First-principles data

Crystal	Symmetry	measured	Method	Result
Mg₃N₂ (magnesium nitride)	R3̄c	Mg3N2 (Ia-3): band gap 2.8 eV	PBE	theoretical band-gap energy 1.15 eV
Sc₂CdAl	Fm3̄m	-	r²SCAN	heat of formation -0.39 eV/atom
Li₄Sn₃O₈	C2/m	-	HSE06	theoretical band-gap energy 4.26 eV
AlB2-type TiB2	P6/mmm	density 4.5 g/cm³ (pore-free), cohesive energy 445 kcal/mol (derived from the formation enthalpy)	r²SCAN	mass density 4.52 g/cm^3; energy relative to competing phases -258 meV/atom; atomisation energy per atom 6.80 eV/atom; D(EF) 0.12 per eV per atom
MnFeRe₂O₈	Cm	-	r²SCAN+U	heat of formation -1.85 eV/atom
Cs7Mn2F11	I4/mmm	-	r²SCAN+U	average volume per atom 22.0 Å³/atom
Hf(AsO₄)Cl	P1̄	-	r²SCAN	heat of formation -2.26 eV/atom
UPtAs	P6₃/mmc	-	the free ion's multiplets	effective magnetic moment of the free f ion at room temperature 3.7 Bohr magnetons
LiCuFe₄O₈	R3m	-	r²SCAN	heat of formation -1.52 eV/atom
NaCuF₃ (sodium copper trifluoride)	Pnma	-	r²SCAN	mass density 4.13 g/cm^3; energy relative to competing phases -6 meV/atom
MgMnN₂	I4̄2d	-	r²SCAN	mass density 3.86 g/cm^3; atomisation energy per atom 4.23 eV/atom; D(EF) 0.348 per eV per atom
EuBr₂ (europium(II) bromide)	Fm3̄m	-	r²SCAN+rVV10	theoretical band-gap energy 1.27 eV